## SnGeSeTe (Pmc21), ultrathin sheet, 1 layer
PBE0@PBE results
calculated electronic band gap: 1.76 eV

## ordered Ga1.5Al0.5O3 (R3), neutral interstitial oxygen, 40-atom cell
HSE06@PBE results
calculated widest gap in the density of states around EF: 4.617 eV
calculated ε(lowest unoccupied) − ε(highest occupied): 4.617 eV
lab value: Ga1.5Al0.5O3 (alloy, monoclinic beta, C2/m): band gap 5.15 eV (film, XPS energy loss onset)

## As2Te3 (C2/m)
PET-OMat-S+D3(BJ) (machine-learned potential) results
volume per atom: 27.6 Å³/atom
lab value: volume 28.45 Å³/atom (diffraction)

## MgBe2As2 (P-3m1), (11-20) slab, 15.1 Å film
GGA-PBEsol results
surface energy: 0.81 J/m²

## Ta2VOs (Fm-3m), neutral V-on-Ta antisite, 32-atom cell, from the pure elements
GGA-PBE results
ΔEf: 0.23 eV

## elpasolite Cs2LiLuCl6, antimony on the lutetium site, 1 in 4
GGA-PBE results
unit-cell edge length a: 10.57 angstrom
average distance from the impurity site to the 6 nearest atoms: 2.670 angstrom
relative change in volume per atom: 0.728 %

## BaAg2Ga (R-3m)
MACE-MPA-0 (machine-learned potential) results
volume per atom: 27.4 Å³/atom

## AuCuSn8 (C222), (010) slab, 5.8 Å film
GGA-PBEsol results
electron work function: 3.81 eV

## TiNbGe2Si2 (C2), (100) slab, 8.5 Å film
GGA-PBEsol results
electron work function: 4.29 eV

## ZrO2 (P42/nmc), (100) surface, 9.0 Å film
r²SCAN results
electron affinity (EA): 1.83 eV
lab value: ZrO2 (phase not stated): electron affinity 2.4 eV

## Sn2SSe (R-3m), neutral Sn vacancy (next to 6 Se), 32-atom cell
GGA-PBEsol results
mean outward NN displacement Δr around the defect: 0.039 angstrom
maximum host-atom displacement: 0.100 angstrom

## Al3Ag (Pm-3m)
GGA-PBE results
crystal density: 4.624 g/cm³
nearest-neighbor distance averaged over all atoms: 2.883 angstrom
unit-cell edge length a: 4.078 angstrom
average nearest-neighbor distance around Al (CN = 12): 2.883 angstrom
average nearest-neighbor distance around Ag (CN = 12): 2.883 angstrom

## ScNbH2 (Pmmm), neutral interstitial hydrogen, 32-atom cell
GGA-PBE results
N(E) within ~0.4 eV of EF: 0.441 states/eV per atom

## ordered Li2Se0.25S0.75 (Pm-3m), neutral sulfur vacancy, 48-atom cell, from the pure elements
GGA-PBE results
ΔEf: 4.71 eV

## In5AlN6 (P31m), (10-10) surface, 5.2 Å film
MACE-MPA-0+D3(BJ) (machine-learned potential) results
surface energy: 1.78 J/m²

## SnSi5C6 (P3m1), neutral silicon antisite on the tin site, 48-atom cell
revPBE results
calculated widest gap in the density of states around EF: 1.201 eV
calculated ε(lowest unoccupied) − ε(highest occupied): 1.201 eV